First-principles data

Crystal, Symmetry, Case, Functional, Remark, Result, experiment
W3MoSe4Te4, Pmm2, -, PBE+D3(BJ), -, mean electron mass 0.57 m_e, -
Ti, P6/mmm, -0.8% biaxial strain in the (11-20) plane, LDA, without LO-TO splitting, top optical phonon 227 cm-1, -
GaCuSSe, "Pmm2, orthorhombic", "(001) biaxial strain, ε = +1%", PBE, -, "energy relative to the unstrained cell 1.037 meV/atom; mean in-plane stress, positive in tension 0.822 GPa", -
ordered Si0.5Ge0.5, "P-3m1, trigonal", "(0001) biaxial strain, ε = +3%", PET-OMAD-S (machine-learned potential), -, "energy relative to the unstrained cell 19.70 meV/atom; mean in-plane stress, positive in tension 4.736 GPa", -
SrO, "Fm-3m, cubic", at the lattice parameters of BaO, r²SCAN, -, mean electron mass 0.33 m_e, "unstrained SrO (phase not stated): electron mass = 0.54 m_e (600 to 700 K, Hall mobility)"
BiSbSe3, "Cm, monoclinic", -, r2SCAN+D3(BJ), -, mean distance from the Se site to its first shell of neighbours 2.926 Å, -
Al2ScGaO6, "R3, rhombohedral", "(0001) biaxial strain, ε = -0.75%", PBEsol, -, mean electron mass 0.45 m_e, -
ordered SrZr0.5Hf0.5O3, "Amm2, orthorhombic", -, LDA, doubtful, hole mass (harmonic mean over directions) 1.317 m_e, -
Ga4Ni, "I4/mmm, tetragonal", -, r²SCAN, -, lowest optical phonon at the zone centre (negative if imaginary) 81.26 cm⁻¹, -
Sc2BiLaO6, "P4/mmm, tetragonal", -, PBEsol, -, calculated band gap 1.78 eV, -
HgCdAsCl, "P3m1, trigonal", -, AM05, -, energy of formation -0.22 eV/atom, -
PtCu4, Immm, +2.4% biaxial strain in the (001) plane, PBEsol, -, longest distance from Pt to its first shell of neighbours 2.728 Å; strain normal to the (001) plane -2.106 %, -
ordered CsSn0.5Ge0.5I3, "P4/m, tetragonal", "ε_[100] = -1%, uniaxial", PET-OMAD-S (machine-learned potential), -, "energy relative to the unstrained cell 0.231 meV/atom; uniaxial stress, positive in tension -0.172 GPa", -
HFeO2, "P-1, triclinic", at 2 GPa, r2SCANh, -, calculated band gap 2.50 eV, -
ordered Ge0.25Si0.75O2, "C2/m, monoclinic", "ε_[001] = +1%, uniaxial", PBEsol, -, mean electron mass 0.43 m_e, -
Sc4Y3N7, "Cm, monoclinic", "(001) biaxial strain, ε = -3%", r2SCAN+rVV10, -, calculated smallest direct gap 0.885 eV, -
Al3PAsSb, "P3m1, trigonal", -, PBE, -, hole mass (harmonic mean over directions) 0.243 m_e; shear modulus (Hill average) 36.92 GPa; Young's modulus (Hill average) 92.72 GPa; elastic constant C11 117.7 GPa; elastic constant C12 37.54 GPa, -
Na4AgCl5, "Immm, orthorhombic", "(001) biaxial strain, ε = -3%", PBEsol, -, longest distance from Cl to its first shell of neighbours 2.802 Å; strain normal to the (001) plane 2.909 %, -
In3GaTe2Se2, F222, -, r²SCAN, -, longest distance from In to its first shell of neighbours 3.541 Å, -
2H-AlP, -, -, PBEsol, -, density 2.355 g/cm³; mean distance to the nearest neighbour 2.365 Å; lattice constant a 3.859 Å; lattice constant c 6.336 Å; mean distance from the Al site to its 4 nearest neighbours 2.368 Å, "AlP (cubic, F-43m): density = 2.4 g/cm³ (300 K)"
B19 PdTi, -, "ε_[010] = +3%, uniaxial", r²SCAN, -, "density of states within about 0.2 eV of the Fermi level 1.150 states/eV per atom; mean Fermi velocity 2.856 10⁵ m/s; energy relative to the unstrained cell 8.820 meV/atom; uniaxial stress, positive in tension 5.460 GPa", -
InCuO3, "R3m, rhombohedral", "ε_[0001] = -1.6%, uniaxial", SevenNet-l3i5 (machine-learned potential), -, volume 11.7 Å³/atom, -
Zr3WSi4, "Pm, monoclinic", -, PET-MAD-S 1.6 (machine-learned potential), without LO-TO splitting, top optical phonon 429 cm-1, -
Sn, Fm-3m, -, GFN1-xTB (tight binding), -, shear modulus (Hill average) 67.14 GPa; Young's modulus (Hill average) 179.8 GPa; energy relative to the I4/mmm structure -57.72 meV/atom; Poisson's ratio (Hill average) 0.339; longitudinal speed of sound in a polycrystal 5.304 km/s; transverse speed of sound in a polycrystal 2.615 km/s, "Sn (I41/amd): Poisson's ratio = 0.36, longitudinal speed of sound = 3380 m/s (293 K), transverse speed of sound = 1.67 km/s (298 K); Sn (β (tetragonal), I41/amd): shear modulus = 20.6 GPa; Sn (β, I41/amd): Young's modulus = 49.9 GPa (293 K)"
GaSc2YN4, "I-4m2, tetragonal", -, PBEsol, -, calculated smallest direct gap 0.520 eV, -
Zn4Mg2Se3Te3, "P3m1, trigonal", -, RPBE+D3, -, energy of formation -0.67 eV/atom, -
AlGa2As3, "Imm2, orthorhombic", "(001) biaxial strain, ε = +1.6%", PBEsol, -, volume 23.4 Å³/atom, -
SnPbLa2O6, "R-3, rhombohedral", -, SevenNet-0 (machine-learned potential), -, lowest optical phonon at the zone centre (negative if imaginary) 73.78 cm⁻¹, -
ZrHf2O6, "Immm, orthorhombic", -, mBJ, -, calculated smallest direct gap 4.867 eV, -
InBAsSb, "Pmm2, orthorhombic", at 1.5 GPa, r²SCAN, -, volume 22.3 Å³/atom, -
ordered In0.25Ga0.25Al0.5N, "Cm, monoclinic", -, SCAN, -, calculated band gap 2.29 eV, -
ordered PtGe0.5Si0.5, "P21, monoclinic", at the lattice parameters of Ni2GeSi, PBE, -, density of states within about 0.2 eV of the Fermi level 0.282 states/eV per atom, -